Simulation summary

r2SCAN with HSE06 band edges run on amorphous HfO2 with a crystalline Mo3WC4 overlayer (remark: a learned potential made the glass; doubtful) finished: hole barrier = 3.803 eV
r2SCAN+rVV10 with dielectric-dependent hybrid r2SCAN band edges run on film of cubic InAs(100) on tetragonal CdSnAs2(100), coincidence cell 3 (remark: not checked against measurements) finished: valence offset (film less substrate) = -0.05 eV, conduction offset (film less substrate) = 0.05 eV
r2SCAN+rVV10 with HSE06 band edges run on film of trigonal CaIr2P2(10-10) on cubic CdTe(110) finished: valence offset (film less substrate) = 1.08 eV, conduction offset (film less substrate) = 0.46 eV
DFT (r2SCAN) run on interface between ScSb and 4H-SiC(000-1) finished: interface energy = 1.56 J/m²
r2SCAN+rVV10 run on hexagonal NiSb(10-10)/trigonal CaZn2P2(10-11) stack (remark: this method failed a lab check: work of separation) finished: work of separation = 0.54 J/m²
r2SCAN+rVV10 with HSE06 band edges run on ML α-In2Se3 (tetrahedral In down) supported on Ti(10-11) (remark: the sheet didn't stay whole; this method failed a lab check: a barrier's change between two contacts, against spectra) finished: electron barrier = 0.481 eV, hole barrier = 1.057 eV
DFT (r2SCAN) run on interface between Hf2Ga and SiGe(001) finished: interface energy = 0.20 J/m²
DFT (r2SCAN) run on interface between WIr3 and N-terminated diamond(001) finished: interface energy = 4.70 J/m²
r2SCAN+rVV10 run on cubic CeO2(111)/rhombohedral Bi2Te2Se(0001) stack finished: work of separation = 0.29 J/m², shortest distance across = 3.08 Å, interface dipole = 0.05 eV
r2SCAN+rVV10 run on tetragonal BaTe2(112)/rhombohedral Ba2NF(0001) stack finished: work of separation = 0.94 J/m², shortest distance across = 2.47 Å, interface dipole = 0.53 eV
r2SCAN+rVV10 run on 1T-PdTe2(0001)/hexagonal WSe2(0001) stack (remark: this method failed a lab check: work of separation) finished: work of separation = 0.31 J/m²
r2SCAN+rVV10 with HSE06 band edges run on α-Pa(110) on top of rhombohedral CrI3(0001) (remark: this method failed a lab check: a barrier's change between two metals on one substrate) finished: electron barrier = 0.71 eV, hole barrier = 0.77 eV
HSE06 with spin–orbit coupling run on junction between Si and Ge0.21875Si0.78125, coherently strained to (001)-oriented Ge0.21875Si0.78125 finished: electron barrier from the first layer into the second = 0.180 eV, hole barrier from the first layer into the second = -0.122 eV, calculated first layer's gap = 0.979 eV, calculated second layer's gap = 1.037 eV
r2SCAN+rVV10 run on I-42d CdSnP2(101) on I-42d ZnSnAs2(101), fit 3 finished: work of separation = 1.64 J/m², shortest distance across = 2.37 Å, interface dipole = -0.11 eV
DFT (r2SCAN) run on amorphous HfO2 with a largely disordered Zr3Al overlayer, with 7 O/nm² at the interface (remark: a learned potential made the glass; this method failed its lab check) finished: effective work function = 3.415 eV
dielectric-dependent hybrid r2SCAN run on AgAlS2 (I-42d, no. 122) finished: calculated band gap with spin-orbit coupling = 3.83 eV; vs observed: band gap 3.13 eV (single crystal, room-temperature gap)
r2SCAN with HSE06 band edges run on interface between Na and GaP(001) (remark: this method failed a lab check: a barrier's change between two contacts on one III–V crystal; this method failed a lab check: a barrier's change between two nitrides or other such compounds on Si or Ge) finished: electron barrier = 1.02 eV, hole barrier = 1.21 eV; vs observed: Na on GaP: Schottky barrier for holes 1.1 eV ((110) face, laterally homogeneous, image-force corrected, I/V)
a dielectric-dependent hybrid with spin–orbit coupling run on junction between β-Al1.5In0.25Ga0.25O3 and β-Ga1.25Al0.75O3, coherently strained to (001)-oriented β-Ga2O3 finished: electron barrier from the first layer into the second = -0.240 eV, calculated first layer's gap = 6.210 eV, calculated second layer's gap = 5.714 eV
r2SCAN+rVV10 run on Ni(111) on top of W-terminated CuAl2-type W2B(001) (remark: this method failed its lab check) finished: work of separation = 5.59 J/m², work of adhesion (at most twice the metal's surface energy) = 4.94 J/m², contact angle = 0 degrees
DFT (r2SCAN) run on interface between LaSi2 and c-BN(110) finished: interface energy = 2.81 J/m²
r2SCAN+rVV10 with HSE06 band edges run on Fe(110) on top of ZrO2(111) (baddeleyite type) finished: electron barrier = 1.15 eV
DFT (r2SCAN) run on amorphous B2O3 on monolayer MoTe2 (remark: a learned potential made the glass; this method failed its lab check) finished: insulator density = 1.553 g/cm³, insulator's optical permittivity = 1.930
DFT (r2SCAN) run on amorphous HfO2 with a Zr3Ir overlayer (remark: a learned potential made the glass) finished: work function of the parted electrode = 3.413 eV, unrelaxed work of separation = 3.608 J/m²
r2SCAN with HSE06 band edges run on Hf3Fe on amorphous Al2O3 (remark: a learned potential made the glass; doubtful) finished: hole barrier = 4.724 eV